{"compound": "Ni2CdIn2 intermetallic", "space_group": "P-3m1, trigonal", "method": "DFT-r2SCAN", "cell volume per atom [Å³ per atom]": 17}
{"compound": "sodium palladium hydride Na2PdH3", "space_group": "Immm, orthorhombic", "method": "DFT-r2SCAN", "cell volume per atom [Å³ per atom]": 12}
{"compound": "barium cobalt ruthenium phosphide BaCoRuP2", "space_group": "I-4m2, tetragonal", "method": "r2SCAN+rVV10", "cell volume per atom [Å³ per atom]": 19}
{"compound": "lithium gold selenide LiAuSe", "space_group": "Cmcm, orthorhombic", "method": "DFT-HSE06", "cell volume per atom [Å³ per atom]": 23}
{"compound": "hafnium nickel silicide Hf6Ni16Si7", "space_group": "Fm-3m, cubic", "method": "DFT-r2SCAN", "cell volume per atom [Å³ per atom]": 13}
{"compound": "ordered NBr0.5Cl0.5", "space_group": "R3m, rhombohedral", "method": "r2SCAN+D4", "cell volume per atom [Å³ per atom]": 29}
{"compound": "ReOs intermetallic", "space_group": "Pnma, orthorhombic", "method": "DFT-r2SCAN", "cell volume per atom [Å³ per atom]": 14}
{"compound": "Cs2CaSiO4", "space_group": "P2_1/m, monoclinic", "method": "DFT-r2SCAN", "cell volume per atom [Å³ per atom]": 19}
{"compound": "GaAl(BO3)2", "space_group": "R-3, rhombohedral", "method": "DFT-r2SCAN", "cell volume per atom [Å³ per atom]": 8}
{"compound": "strontium samarium cobalt oxide SrSmCoO4", "space_group": "I4mm, tetragonal", "method": "DFT-r2SCAN", "cell volume per atom [Å³ per atom]": 12}
{"compound": "magnesium cadmium fluoride Mg2CdF6", "space_group": "P-31m, trigonal", "method": "DFT-r2SCAN", "cell volume per atom [Å³ per atom]": 12}
{"compound": "rubidium silver chromium oxide RbAgCrO4", "space_group": "P-3m1, trigonal", "method": "r2SCAN+rVV10", "cell volume per atom [Å³ per atom]": 15}
{"compound": "gallium rhodium oxide GaRhO3", "space_group": "P6_3/mmc, hexagonal", "method": "DFT-r2SCAN", "cell volume per atom [Å³ per atom]": 10}
{"compound": "MgSn(BO3)2", "space_group": "R-3", "method": "r2SCAN+rVV10", "cell volume per atom [Å³ per atom]": 10, "lab value": "volume = 9.55 Å³/atom (diffraction)"}
{"compound": "Bi6UO12", "space_group": "R-3", "method": "DFT-r2SCAN", "cell volume per atom [Å³ per atom]": 16}
{"compound": "ThPaPt2 intermetallic", "space_group": "P2_1/c, monoclinic", "method": "DFT-r2SCAN", "cell volume per atom [Å³ per atom]": 23}
{"compound": "NbO2Cl", "space_group": "P2_1/m, monoclinic", "method": "r2SCAN+rVV10", "cell volume per atom [Å³ per atom]": 16}
{"compound": "Y4IrI5", "space_group": "C2/m", "method": "r2SCAN+rVV10", "cell volume per atom [Å³ per atom]": 34}
{"compound": "LiBr3·2H2O", "space_group": "P1", "method": "r2SCAN+rVV10", "cell volume per atom [Å³ per atom]": 17}
{"compound": "CuZnSeBr", "space_group": "Pmmn", "method": "HSE06+D3", "cell volume per atom [Å³ per atom]": 22}
{"compound": "barium indium tin phosphide BaInSnP2", "space_group": "P-3m1, trigonal", "method": "DFT-r2SCAN", "cell volume per atom [Å³ per atom]": 28}
{"compound": "LiSrBi2Br", "space_group": "P4/nmm", "method": "r2SCAN+rVV10", "cell volume per atom [Å³ per atom]": 37}
{"compound": "Zr2MoTc3", "space_group": "R-3m", "method": "DFT-r2SCAN", "cell volume per atom [Å³ per atom]": 17}
{"compound": "lutetium iridium carbide LuIrC", "space_group": "P4_2/mmc, tetragonal", "method": "r2SCAN+rVV10", "cell volume per atom [Å³ per atom]": 15}